First-principles data

* InVO4 (Cmcm), at 15 GPa: mBEEF mean atomic volume 10.9 Å^3/atom [lab value: InVO4 (Cmcm) at ambient pressure: volume = 13.53 Å³/atom (diffraction)]
* monoclinic Hf2CoAl4 (Cm, #8): HSE06 calculated energy band gap 0.00 eV